Calculated properties

HSE06 predicts that Cu2InAlS4 (I-4) has a computed band gap of 2.08 eV. HSE06 gives Cu2GeTe2Se (Cc) a computed least direct gap of 0.27 eV. In the lab, MgGeO3 (Pbca) shows an optical gap of 5.68 eV (polycrystal, 295 K, diffuse reflectance). DD-r2SCANH with spin-orbit coupling predicts that ilmenite-type magnesium metagermanate has a computed band gap of 7.67 eV. r2SCAN predicts that Ta6Cu8Be15 (Fm-3m) has an energy of formation of -0.23 eV per atom.